Simulation summary

[r2SCAN meta-GGA] dinickel germanide [Pnma]: vF (rms) = 3.79 10⁵ m/s
[Meep, on r²SCAN] PtZnGe [Pnma]: extinction ratio of the wire grid at 365 nm = 32.9 dB, transmission of the wire grid at 365 nm = 65 %
[r2SCAN meta-GGA] MgTi4Co5 [P4/mmm] (remark: the magnetic order is undecided): net magnetic moment μ = 0.33 Bohr magnetons per atom
[r²SCAN+rVV10] defect chalcopyrite CdGa2Se4 [I-4]: atomic volume = 25.5 Å^3/atom [expt.: volume 25.28 Å³/atom (diffraction)]
[r2SCAN meta-GGA] YPdZn [Pnma]: r2SCAN resistivity of a square wire of width 8 nm at 300 K, including any spin-orbit correction = 25.2 micro-ohm cm, Drude momentum relaxation time of electrons at 300 K in r2SCAN, with any spin-orbit coupling correction included = 10.6 fs, r2SCAN Ziman electron-phonon resistivity at 77 K, SOC-corrected where applicable = 5.24 micro-ohm cm, ħω_p (r²SCAN) = 4.10 eV, (1/ρ)(dρ/dT) of the phonon-limited resistivity at 300 K in r2SCAN with any SOC correction = 0.349 % per K, resistivity anisotropy ρ_max/ρ_min (r2SCAN, with any spin-orbit correction) = 3.56
[r2SCAN meta-GGA] CaNiSn [P21/c]: atomic volume = 22.4 Å^3/atom
[Boltzmann equation in the hybrid HSE06] Ba2CaP2 [Cmc21], temperature: 300: average lattice thermal conductivity at 300 K from the Boltzmann transport equation (HSE06) = 1.82 W/m·K, smallest principal value of the lattice thermal conductivity tensor at 300 K (HSE06) = 1.58 W/m·K, maximum-to-minimum directional phonon thermal conductivity ratio at 300 K from HSE06 = 1.39, HSE06 average phonon linewidth-to-frequency ratio at 300 K = 2.3 %, off-diagonal share of the lattice thermal conductivity at 300 K in an HSE06 BTE calculation = 7.14 %
[HSE06 hybrid DFT] wolframite-type manganese molybdate: phonon mean free path at 50% cumulative lattice thermal conductivity at 300 K (BTE, HSE06) = 4.9 nm, 4ph share of the total scattering rate of heat-carrying phonons at 300 K (HSE06 phonon BTE) = 7.6 %
[HSE06 with spin-orbit coupling] Zn3SbBr3 [Pm]: linear-in-k spin-splitting parameter of the conduction band edge from HSE06 = 0.24 eV Å, overall uniaxial spin fraction at the conduction band minimum in HSE06 = 90 %, offset of the smallest direct gap above the band gap from the HSE06 hybrid functional with spin-orbit interaction = 0.00 eV, HSE06-calculated overall uniaxial share of spin polarisation at the valence band edge = 99 %, valley splitting Δv of the valence band edge at the HSE06 level = 0.000 meV, Rashba contribution to the spin texture at the conduction band edge (HSE06) = 78 %
[r²SCAN+rVV10] Ga5GeAs3Te [P1]: ΔHf = -0.34 eV/atom
[r2SCAN meta-GGA] Nb4Ni3 [P6/mmm] (remark: the magnetic order is undecided): net magnetic moment μ = 0.00 Bohr magnetons per atom
[HSE06 hybrid DFT] AgZn2GaS4 [I-42m]: calculated Eg = 2.65 eV
[HSE06 hybrid DFT] Ca5Bi3O [I4/mcm]: density ρ = 5.43 g cm⁻³, energy above the convex hull of competing phases = 15 meV atom⁻¹
[r2SCAN meta-GGA] Ni4Zn3Ge [I4/mmm]: density ρ = 8.93 g cm⁻³, energy above the convex hull of competing phases = 17 meV atom⁻¹, atomization energy per atom = 3.60 eV/atom, N(EF) = 0.57 per eV per atom
[r²SCAN+U] CaTi2O4 [Cmcm]: r2SCAN+U full-QHA orientation-averaged linear expansion coefficient αL(300 K) = 8.4 10⁻⁶/K, degree of cancellation of the positive thermal expansivity contribution by negative-γ phonon modes at T = 300 K (Hubbard-corrected r2SCAN) = 0.00 %
[r2SCAN meta-GGA] NaAg3HfTe4 [P-43m]: density ρ = 5.85 g cm⁻³, energy above the convex hull of competing phases = 8 meV atom⁻¹, atomization energy per atom = 3.37 eV/atom
[r2SCAN meta-GGA] CePtSi2 [Cmcm]: atomic volume = 19.0 Å^3/atom [expt.: volume 18.99 Å³/atom (diffraction)]
[r2SCAN meta-GGA] LiPd7 [Fm-3m]: B0 = 161 GPa
[HSE06 hybrid DFT] lead orthogermanate [P42/mbc]: calculated minimum direct energy gap = 2.97 eV, calculated Eg^SOC = 2.89 eV
[Boltzmann equation in PET-MAD, on a structure that the potential relaxed and DFT didn't, with Y's mass set to 45] yttrium orthovanadate [I41/amd], temperature: 300, mass of: Y, mass: 45.0: off-diagonal share of the phonon thermal conductivity at 300 K (BTE, machine-learned force field, mass of one atomic species changed) = 4.91 %, MLP-BTE ratio of four-phonon to total scattering for heat-conducting modes at T = 300 K, with the mass of one atomic species altered = 10.6 %, phonon mean free path at 50% cumulative lattice thermal conductivity at 300 K (BTE, machine-learning potential, one element's mass changed) = 22.9 nm, a-axis phonon thermal conductivity κph at T = 300 K (Boltzmann transport, machine-learned force field, one element's mass artificially changed) = 8.79 W/m·K, κph,b (300 K, BTE with an ML potential, modified mass for one atomic species) = 8.79 W/m·K, lattice thermal conductivity along the c axis at 300 K (BTE, machine-learning potential) with the atomic mass of one element changed = 15.17 W/m·K
[Boltzmann equation in r²SCAN+rVV10, with S's mass set to 127.6] ScTeS [Cmcm], temperature: 300, mass of: S, mass: 127.6 (remark: without scattering by electrons; metallic, and in good metals electrons carry most of the heat; the lattice part leaves out scattering by electrons, so may be too high): b-axis lattice thermal conductivity at 300 K (BTE, r2SCAN) with the atomic mass of one element changed = 2.35 W/m·K, c-axis lattice thermal conductivity at 300 K from the Boltzmann transport equation in r2SCAN with the atomic mass of one element altered = 8.80 W/m·K
[AMSET without the carriers' screening of phonons (r²SCAN's bands fitted to HSE06's, with spin-orbit coupling)] ZrSnSe4 [Imm2]: μe (AMSET, 600 K) = 16 cm²/Vs, n-type PF_max at 600 K calculated with AMSET = 26.0 μW/(cm K²), S (AMSET, ne = 10¹⁹ cm⁻³, T = 600 K) = -477 μV/K, peak dimensionless figure of merit for electron carriers at 600 K with an assumed phonon thermal conductivity κph = 0.91, AMSET electron mobility along the second-best axis at 600 K = 3 cm²/Vs, polar optical phonon scattering rate of electrons in the pure crystal at 600 K = 195.6 per ps
[HSE06 hybrid DFT] Ga2AlAs3 [I-4m2]: highest principal lattice thermal conductivity at 300 K from the Peierls–Boltzmann equation with the HSE06 hybrid functional = 40.25 W/m·K
[r2SCAN meta-GGA] CaMg2F6 [C2/m]: static εr = 6.1
[Boltzmann equation in PBEsol] ilmenite-type magnesium metastannate [R-3], temperature: 300, grain: 20: isotropic average of κph at T = 300 K from the Peierls-Boltzmann equation at the PBEsol level = 12.42 W/m·K, smallest eigenvalue of κ_lat (PBEsol, phonon BTE, T = 300 K) = 11.81 W/m·K, ratio of κph in the most conductive direction to that in the least conductive (300 K, Boltzmann equation, PBEsol) = 1.08, average fractional linewidth Γ/ω at T = 300 K from the phonon BTE with PBEsol force constants = 1.40 %, relative contribution of phonon coherences to the lattice thermal conductivity at 300 K (BTE, PBEsol) = 2.00 %, PBEsol mean LTC in 20 nm grains at 300 K from Boltzmann transport theory = 3.78 W/m·K [expt.: MgSnO3 (phase not stated): thermal conductivity 0.0808 W/(cm K) (321.7 K, bulk density 5.18 g/cm3, water absorption 0.26%)]
[PBEsol with the coupling to phonons] Ba3Sn5 [Cmcm]: electronic specific heat coefficient γ = 14.66 mJ/(mol K²)
[r²SCAN+rVV10] Rb3SbSe4 [Pnma], (100)-oriented surface: γ_surf = 0.31 J m⁻²
[r²SCAN+rVV10] BiSc3S6 [P21/m]: atomic volume = 20.7 Å^3/atom
[r²SCAN+U] Li5Fe7O12 [C2]: density ρ = 4.66 g cm⁻³, energy above the convex hull of competing phases = 10 meV atom⁻¹
[r2SCAN meta-GGA] DyGa3 [Pm-3m]: r2SCAN resistivity of a square wire of width 8 nm at 300 K, including any spin-orbit correction = 28.0 micro-ohm cm, Drude relaxation time at 300 K = 5.94 fs, r2SCAN Ziman electron-phonon resistivity at 77 K, SOC-corrected where applicable = 3.03 micro-ohm cm, ħω_p (r²SCAN) = 7.26 eV, (1/ρ)(dρ/dT) of the phonon-limited resistivity at 300 K in r2SCAN with any SOC correction = 0.348 % per K, resistivity anisotropy ρ_max/ρ_min (r2SCAN, with any spin-orbit correction) = 1.00
[r2SCAN meta-GGA] Fe2Ni3 [I4/mmm]: atomic volume = 11.0 Å^3/atom
[r²SCAN with independent particles and HSE06's gap, at 589 nm] Mg2OsH6 [Fm-3m]: birefringence at 589 nm (if below the direct band gap) = 0.000, n at 589 nm (for ħω < direct Eg) = 2.23